Computed values

Crystal & Space group & Case & Method & Remark & ω$_{max}$(Γ) [cm^-1] & measured \\
\hline
CaO$_{6}$Zn$_{5}$ & P3m1, #156 & - & rigid-ion Morse (force field) & without LO-TO splitting & 707 & - \\
2H-tin disulfide & P-3m1, #164 & (0001) in-plane biaxial strain of +1% & MACE-MPA-0+D3(BJ) (machine-learned potential) & without LO-TO splitting & 313 & unstrained SnS2 (P-3m1): highest zone-centre phonon = 339 cm⁻¹ (single crystal, room-temperature far-infrared reflectivity) \\
GeNbO$_{8}$SiTi & I-4m2, #119 & - & MACE-MPA-0 (machine-learned potential) & without LO-TO splitting & 918 & - \\
NiSi & Pm-3m & on the lattice of NiAl & SevenNet-l3i5 (machine-learned potential) & without LO-TO splitting & 147 & NiSi (Pnma): highest zone-centre phonon = 398 cm⁻¹ (film, Raman scattering at room temperature) \\